Compound & Symmetry & Case & Method & Mean atomic volume [A^3/atom] & experiment \\
\hline
BaAlGeH & P3m1 & -2% biaxial strain in the (0001) plane & CHGNet 0.3.0+D3(BJ) (machine-learned potential) & 21 & unstrained BaAlGeH (P3m1): volume 21.32 Å³/atom (300 K, diffraction) \\